BiCdNa (F-43m); rSCAN; volume: 30.0 Å³/atom
SnC (P4$_{2}$/mnm); r2SCAN; volume: 16.8 Å³/atom
δ-HfN; optB88-vdW; volume: 11.6 Å³/atom; vs expt.: volume 11.53 Å³/atom (diffraction)
WTiNa$_{2}$N$_{4}$ (I-4); HSE06; volume: 14.8 Å³/atom